HSE06+D3(BJ) predicts that rhombohedral GeBiTe<sub>3</sub> (R-3) has a calculated band-gap energy of 0.63 eV.
DFT-HSE06 gives trigonal K<sub>6</sub>O<sub>2</sub>Se (P-31m) a calculated band-gap energy of 1.94 eV.
HSEsol predicts that InGaTe2 (P3m1) (+2.4% biaxial strain in the (0001) plane, other dimensions held) has a calculated band-gap energy of 0.45 eV.
MS0 predicts that rhombohedral ordered RhBiSe<sub>0.75</sub>S<sub>0.25</sub> (R3) (+0.8% uniaxial deformation along [11-20]) has a calculated band-gap energy of 0.46 eV.
rev-vdW-DF2 gives orthorhombic ordered CaMgAu<sub>2</sub>Al<sub>0.5</sub>Ga<sub>0.5</sub> (C222) a calculated band-gap energy of 0.00 eV.
DFT-HSE06 gives orthorhombic Mg<sub>2</sub>SnZnO<sub>4</sub> (Pmm2) a calculated band-gap energy of 1.67 eV.
HSE06+D3(BJ) gives triclinic InBr<sub>2</sub>I (P-1) (P = 2 GPa) a calculated band-gap energy of 2.99 eV.
EV93 gives TaNi6Sn (P4/mmm) (+2% biaxial strain in the (110) plane, other dimensions held) a calculated band-gap energy of 0.00 eV.
PBEsol+DMFT predicts that tetragonal VGe<sub>2</sub> (I4/mmm) (applied [001]–[110] shear of +3.6%) has a calculated band-gap energy of 0.00 eV.
DFT-HSE06 predicts that monoclinic Zr<sub>2</sub>Co<sub>2</sub>NiPd (C2/m) has a calculated band-gap energy of 0.00 eV.
DFT (LDA) gives Cs2PoBr5Cl (I4mm) a calculated band-gap energy of 2.45 eV.
HSE03 predicts that tetragonal TaPd<sub>2</sub>Ni (P4/mmm) (-3.6% biaxial strain parallel to (001)) has a calculated band-gap energy of 0.00 eV.
DFT-HSE06 gives zircon LuVO<sub>4</sub> (P = 6 GPa) a calculated band-gap energy of 4.53 eV. When LuVO4 (I41/amd) at ambient pressure is measured, the band gap is 3.76 eV (optical absorption).
DD-RSH-CAM predicts that HfTa2WO10 (P4mm) (+3.6% shear strain between [110] and [001]) has a calculated band-gap energy of 4.48 eV.
DFT-HSE06 predicts that tetragonal RuS<sub>2</sub> (P4<sub>2</sub>/mnm) has a calculated band-gap energy of 0.00 eV. Measurements on RuS2 (pyrite, Pa-3) find a band gap of 1.3 eV (indirect, approximate, optical absorption).
DFT-PBEsol predicts that tetragonal In<sub>3</sub>BSb<sub>4</sub> (I-42m) has a calculated band-gap energy of 0.00 eV.
WC predicts that triclinic CdAlInGeSbAs<sub>3</sub> (P1) (remark: doubtful: the gap is so narrow that the bands may be crossed or inverted) has a calculated band-gap energy of 0.03 eV.
vdW-DF2 gives Mo2Ge (P4/nmm) a calculated band-gap energy of 0.00 eV.
WC predicts that tetragonal ZnSc<sub>2</sub>Hf (P4/mmm) (using the MgSc<sub>2</sub>Hf cell parameters) has a calculated band-gap energy of 0.00 eV.
DFT-HSE06 predicts that orthorhombic Ta<sub>3</sub>Mn<sub>3</sub>Ir<sub>3</sub>Al<sub>2</sub>Tl (Imm2) (-2.25% biaxial strain parallel to (001)) has a calculated band-gap energy of 0.96 eV.
WC predicts that cubic LaAu<sub>2</sub>Cd (Fm-3m) has a calculated band-gap energy of 0.00 eV.
WC gives orthorhombic Cd<sub>3</sub>STe<sub>2</sub> (Imm2) a calculated band-gap energy of 0.39 eV.
DFT-r2SCAN predicts that orthorhombic ZrRhPdAg (Pmmm) has a calculated band-gap energy of 0.00 eV.
HSE06+D3(BJ) predicts that monoclinic LiSO<sub>3</sub>F (C2/m) has a calculated band-gap energy of 8.20 eV.